{"formula": "ScZr2Ni4Ge4", "sg": "Immm", "xc": "r2SCAN", "CIELAB lightness L*": 76, "a* coordinate in CIELAB color space": 0.00, "yellowness (b*)": -1, "chroma C*": 1}
{"formula": "Ag2FeGeS4", "sg": "I-4", "xc": "r2SCAN", "electron occupation of the 4d subshell per silver atom": 9.8, "occupied Ag 4d band center relative to the valence band maximum [eV]": -3.64, "electron occupation of the 3d subshell per iron atom": 6.4, "occupied Fe 3d band center relative to the valence band maximum [eV]": -3.09, "electron occupation of the 4s subshell per germanium atom": 1.2, "occupied Ge 4s band center relative to the valence band maximum [eV]": -10.88}
{"formula": "Y8Ge5Se", "sg": "I-4", "xc": "r2SCAN", "remark": "metallic, and in good metals electrons carry most of the heat", "K/μ": 1.98, "longitudinal sound velocity v_L [km/s]": 4.61, "shear wave velocity [km/s]": 2.53, "mean acoustic wave velocity [km/s]": 2.82, "characteristic Debye temperature Θ [K]": 290, "minimum phonon thermal conductivity [W m-1 K-1]": 0.64}
{"formula": "K3Hg2SbO6", "sg": "C2/m", "xc": "r2SCAN", "electron DOS effective mass [m0]": 0.54, "conduction-band effective DOS at 300 K [cm⁻³]": 9.8e+18, "energy offset of the second conduction band from the first [eV]": 2.57, "effective mass of a hole (m*_h) [m0]": 2.3, "hole density-of-states effective mass [m0]": 3.8, "effective density of states in the valence band at 300 K [cm⁻³]": 1.8e+20}
{"formula": "C40 VGe2", "sg": "P6422", "xc": "r2SCAN", "V/N [Å³ per atom]": 14}
{"formula": "TiPd8Al2", "sg": "Immm", "xc": "r2SCAN", "absorption cross section per particle volume (C_abs/V) for a small sphere immersed in water, 400 to 700 nm [μm²/μm³]": 11, "absorption cross section per particle volume (C_abs/V) for a small sphere immersed in water, 700 to 1350 nm [μm²/μm³]": 4.0}
{"formula": "Ba2OS", "sg": "Pnma", "xc": "r2SCAN+rVV10", "formation enthalpy [eV/atom]": -2.5}
{"formula": "Ti4NbN2", "sg": "R-3m", "xc": "r2SCAN", "ρλ along the worst axis [×10⁻¹⁶ Ω m²]": 41.9, "spin polarisation of the current [%]": -9}
{"formula": "PtNb4S8", "sg": "P6_3/mmc", "xc": "r2SCAN", "formation enthalpy [eV/atom]": -1.1}
{"formula": "NpTa4O12", "sg": "I4/mmm", "xc": "r2SCAN", "modulus of the Np atomic spin moment with SO coupling [μB]": 2.57, "net μ_spin (SOC) [μB per formula unit]": 2.88}
{"formula": "Ta3Te4Se2", "sg": "P3m1", "xc": "r2SCAN+rVV10", "electron occupation of the 5d subshell per tantalum atom": 4.0, "occupied Ta 5d band center relative to the Fermi level [eV]": -2.57, "electron occupation of the 5s subshell per tellurium atom": 1.8, "occupied Te 5s band center relative to the Fermi level [eV]": -11.13, "electron occupation of the 5p subshell per tellurium atom": 4.2, "occupied Te 5p band center relative to the Fermi level [eV]": -2.83}
{"formula": "CaY2Se4", "sg": "Imma", "xc": "r2SCAN+rVV10", "K/μ": 1.48, "longitudinal sound velocity v_L [km/s]": 4.50, "shear wave velocity [km/s]": 2.68, "mean acoustic wave velocity [km/s]": 2.97, "characteristic Debye temperature Θ [K]": 291, "minimum phonon thermal conductivity [W m-1 K-1]": 0.60}
{"formula": "Ca2BiAlO6", "sg": "P2_1/c", "xc": "r2SCAN", "mean net atomic charge of Ca from Bader analysis [e]": 1.60, "mean net atomic charge of Bi from Bader analysis [e]": 2.59, "mean net atomic charge of Al from Bader analysis [e]": 2.59, "mean net atomic charge of O from Bader analysis [e]": -1.40}
{"formula": "LiAgPa2O6", "sg": "R3", "xc": "r2SCAN", "first-neighbor distance r(Li–O) [angstrom]": 2.07, "first-neighbor distance r(Pa–O) [angstrom]": 2.18, "first-neighbor distance r(Ag–O) [angstrom]": 2.25}
{"formula": "Na2ZrGeSe4", "sg": "P2/m", "xc": "r2SCAN", "Ge quadrupolar coupling constant C_Q (absolute value) [MHz]": 8.49, "max. NQR freq. (Ge) [MHz]": 1.41}
{"formula": "PdPt7Si2", "sg": "I4/mmm", "xc": "r2SCAN", "calculated SOC-corrected band gap [eV]": 0.00}
{"formula": "SrPd3Ga9", "sg": "C2/m", "xc": "r2SCAN", "ħω_p (intraband, unscreened) [eV]": 4.45, "unscreened plasma energy (minimum over polarisation directions) [eV]": 4.20, "lowest plasmon frequency [eV]": 13.96, "plasmonic figure of merit −ε′/ε″ at 633 nm": 0.47, "total solar absorptance of an opaque surface [%]": 29, "visible light transmittance of a 10 nm film [%]": 16}
{"formula": "Y8InAl2", "sg": "Immm", "xc": "r2SCAN", "ρλ along the worst axis [×10⁻¹⁶ Ω m²]": 123}
{"formula": "AgBi2Se3Cl", "sg": "P2_1/m", "xc": "r2SCAN shifted to the HSE06 gap + SOC", "principal refractive index at 589 nm (axis inclined 37° to c)": 4.34, "n_b(589 nm)": 4.57, "index of refraction at 589 nm along a principal axis tilted 23° from a": 5.39}
{"formula": "C12H20N6O2", "sg": "P-1", "xc": "r2SCAN+rVV10", "stiffness matrix element C45 [GPa]": 1.9, "stiffness matrix element C46 [GPa]": 1.0, "stiffness matrix element C56 [GPa]": -1.2}
{"formula": "Mg4Rh2PdAu", "sg": "R-3m", "xc": "r2SCAN", "reflectivity for light of wavelength 450 nm [%]": 48, "reflectivity for light of wavelength 550 nm [%]": 58, "reflectivity for light of wavelength 633 nm [%]": 62, "reflectivity for light of wavelength 650 nm [%]": 62}
{"formula": "Ni6OF11", "sg": "P1", "xc": "r2SCAN+U", "first-neighbor distance r(Ni–O) [angstrom]": 1.92, "first-neighbor distance r(Ni–F) [angstrom]": 1.98}
{"formula": "AcAs2O6Cl", "sg": "C2/c", "xc": "r2SCAN", "EFG tensor eigenvalue V_zz for Cl [×10²¹ V/m²]": -3.16, "(V_xx − V_yy)/V_zz at the Cl site": 0.32, "Cl quadrupolar coupling constant C_Q (absolute value) [MHz]": 6.25, "max. NQR freq. (Cl) [MHz]": 3.18}
{"formula": "CaScTe2", "sg": "R-3m", "xc": "r2SCAN+rVV10", "CIELAB lightness L*": 50, "a* coordinate in CIELAB color space": -1, "yellowness (b*)": -10, "chroma C*": 10}
{"formula": "ordered Ba0.5Sr0.5NbO3", "sg": "P4/mmm", "xc": "r2SCAN", "ħω_p (intraband, unscreened) [eV]": 4.73, "lowest plasmon frequency [eV]": 2.17, "width of the transparent region above the plasmon frequency [eV]": 0.54, "plasmonic figure of merit −ε′/ε″ at 633 nm": 4.2, "total solar absorptance of an opaque surface [%]": 36, "visible light transmittance of a 10 nm film [%]": 97}
{"formula": "ordered RhIn0.5Ga0.5", "sg": "P4/mmm", "xc": "r2SCAN", "density of states at the Fermi energy [per eV per atom]": 0.33}
{"formula": "SrMgPt", "sg": "P4/nmm", "xc": "r2SCAN", "calculated SOC-corrected band gap [eV]": 0.00}
{"formula": "Ca2Ag2Zn", "sg": "P4/mbm", "xc": "r2SCAN", "mean net atomic charge of Ca from Bader analysis [e]": 1.36, "mean net atomic charge of Ag from Bader analysis [e]": -1.11, "mean net atomic charge of Zn from Bader analysis [e]": -0.48}
{"formula": "terlinguaite (Hg2OCl)", "xc": "HSE06", "calculated lowest direct bandgap [eV]": 2.89, "calculated SOC-corrected band gap [eV]": 2.79, "calculated lowest direct energy gap with spin–orbit effects [eV]": 2.90}
{"formula": "wolframite-type MnWO4", "xc": "r2SCAN+U", "bulk modulus B_0 [GPa]": 139, "lab value": "bulk modulus = 131 GPa (single crystal, high-pressure single-crystal diffraction of Macavei and Schulz)"}
{"formula": "ordered Sr0.5Ca0.5Au2In", "sg": "R-3m", "xc": "r2SCAN", "mean net atomic charge of Sr from Bader analysis [e]": 1.45, "mean net atomic charge of Ca from Bader analysis [e]": 1.45, "mean net atomic charge of Au from Bader analysis [e]": -0.97, "mean net atomic charge of In from Bader analysis [e]": 0.49}
{"formula": "In3Ga4Sn2", "sg": "P-1", "xc": "r2SCAN", "stiffness matrix element C44 [GPa]": 11.5, "stiffness matrix element C55 [GPa]": 8.4, "stiffness matrix element C66 [GPa]": 11.8, "stiffness matrix element C14 [GPa]": 1.2, "stiffness matrix element C15 [GPa]": -0.4, "stiffness matrix element C16 [GPa]": -5.6}